According to the Bethe-Salpeter equation (on r2SCAN's bands), Cs₂ZnInCl₅ in I4/mcm has a binding energy of the lowest singlet exciton by the Bethe-Salpeter equation of 1.109 eV, a height of the first bright exciton above the lowest singlet of 0.000 meV, a total oscillator strength of the first bright exciton of 3.11 per nm³, a best-polarised oscillator strength of the first bright exciton of 9.3 per nm³ and a height of the lowest singlet exciton above the lowest triplet of 936.9 meV.

According to r²SCAN, CaSiF6 in R3 (remark: without LO-TO splitting) has a highest zone-center phonon frequency of 746 cm⁻¹.

According to HSE, K₂InBrCl₂ in Immm has a calculated band gap of 3.52 eV.

According to r²SCAN, M'-dysprosium tantalate (remark: 4f moments left out) has a net magnetic moment of 0.00 μB per atom.

According to r²SCAN, CaMg(PO4)F in C2/c has a density of 3.26 g/cm³, an energy above competing phases of -6 meV/atom and a cohesive energy of 5.66 eV/atom. Experimentally, it has a density of 3.32 g/cm³ (isokite, natural mineral, about 1.6 wt% SrO).

According to HSE, Hg₂As₃Br in C2/c has a calculated least direct gap of 1.82 eV.

According to HSE, HCl (hydrogen chloride) in Cmc2₁ has a calculated least direct gap of 7.27 eV.

According to r2SCAN, with polar phonons by Feynman's polaron, Rb₃BrF₂ in P3̄m1 has a mass of the electrons' large polaron of 1.252 mₑ.

According to r2SCAN, of the electrons alone, at long wavelengths, HfS₂ (hafnium disulfide) in Pnma has a birefringence of 0.089 and a refractive index of 3.341. Measurements on HfS2 (P-3m1) find a refractive index of 2.49.

According to r²SCAN, Li2SiF6 in P-31m has a calculated band gap of 9.75 eV.

At the r2SCAN+rVV10 level, AgTa₄S₈ in Pm shows a highest plasma frequency of 3.19 eV and a ratio of the highest to the middle plasma frequency of 1.6.

At the r²SCAN level, LuRh in Pm-3m shows a resistivity at 300 K of a square wire 8 nm wide in r2SCAN of 16.6 μΩ cm.

According to r²SCAN, YBiXe₂F₆ in Fm3̄m (remark: without LO-TO splitting) has a highest zone-center phonon frequency of 471 cm⁻¹.

At the r²SCAN level, Cu3Au-type PtCu₃ shows a volume of 12.6 Å³ per atom.

According to r²SCAN, BaS in P63/mmc has a density of 4.31 g/cm³, an energy above competing phases of 66 meV/atom and a cohesive energy of 4.86 eV/atom. As measured, BaS (Fm-3m) has a density of 4.25 g/cm³ and a cohesive energy of 918 kJ/mol, or 4.76 eV per atom (heats of formation).

At the r2SCAN+rVV10 level, Dy₄B₇N₇Cl₁₂ in P3 (remark: 4f moments left out) shows a net magnetic moment of 0.00 μB per atom.

According to r2SCAN+rVV10, CsBr₂Cl (cesium dibromochloride) in P2/m has a volume of 36.3 Å³ per atom.

At the r2SCAN, harmonic level, K₃Nb(O₂)₄ (potassium tetraperoxoniobate) in I4̄2m shows a lowest optical phonon at Γ (negative if imaginary) by r2SCAN of 44 cm⁻¹, a highest phonon at Γ without the LO shift by r2SCAN of 912 cm⁻¹, a lowest phonon among the waves that double the cell (negative if imaginary) by r2SCAN of -7 cm⁻¹ and a top of the phonon spectrum by r2SCAN of 912 cm⁻¹. Measurements on K3Nb(O2)4 (I-42m) find a highest zone-centre phonon of 840 cm⁻¹ (powder, room-temperature Raman).

At the r2SCAN, of the electrons alone, at long wavelengths level, pyrochlore neodymium zirconate shows a refractive index of 2.108 and a birefringence of 0.000.

At the at 0 K, r2SCAN level, La₂BiO₄Cl in P4mm shows a largest clamped Pockels coefficient r of 4.19 pm/V, a clamped n³r in the best direction of 38.2 pm/V and a largest clamped n³r over the permittivity along the field of 1.72 pm/V.

At the r2SCAN+rVV10 level, ordered K₀.₅Na₀.₅NbO₃ in R3 shows a formation energy of -2.79 eV per atom.

At the DD-r2SCANH with spin-orbit coupling level, NaGeSbO₅ in C2/c shows a calculated band gap of 5.83 eV.

At the r²SCAN level, RaBeO₂ in Cmce shows a volume of 14.0 Å³ per atom.

According to r²SCAN, Janus SnSeS has an electronic permittivity by r2SCAN of 7.90.

According to GGA-PBEsol, PbIn2Zr2S4 in P-3m1 (wavelength: 633, thickness: 10) has a least plasma energy over polarisations of 3.59 eV, a ratio of the second-greatest to the greatest of the three principal plasma energies of 1, a reflectance at 633 nm of 44 %, a plasmonic quality −ε1/ε2 at 633 nm of 0.00, a lightness L* of 77 and a redness a* of -7.

At the r²SCAN level, LiPt2Pb3 in R3m shows a density of 11.99 g/cm³, an energy above competing phases of -8 meV/atom, a cohesive energy of 3.92 eV/atom and a states at Fermi level of 0.44 per eV per atom.

According to HSE, SiTeSe in I2₁2₁2₁ has a calculated least direct gap of 2.01 eV.

At the r2SCAN+rVV10 level, SrGa3 in Cmcm (wavelength: 633, thickness: 10) shows a chroma C* of 3, a share of sunlight that a flat surface absorbs of 42 %, a transmittance of daylight through a film 10 nm thick of 19 %, a width of the hyperbolic range of photon energy of 0.58 eV and a contrast of the reflectance between polarisations at 633 nm of 2 points.

According to evGW0, NaTaO₃ (sodium tantalate) in R3c has a calculated band gap of 5.11 eV. In experiments on NaTaO3 (perovskite), the band gap is 4.0 eV (approximate value).

According to r2SCAN+rVV10, RbBiTe₂ in R3̄m has a volume of 38.2 Å³ per atom.

According to r2SCAN+rVV10, Pt₂SbTe in R3m has a highest plasma frequency of any direction of 7.21 eV and a mean plasma frequency within the layers of 7.21 eV.

According to r2SCAN+rVV10, K2GeAs2 in P-4m2 has a net magnetic moment of 0.00 μB per atom.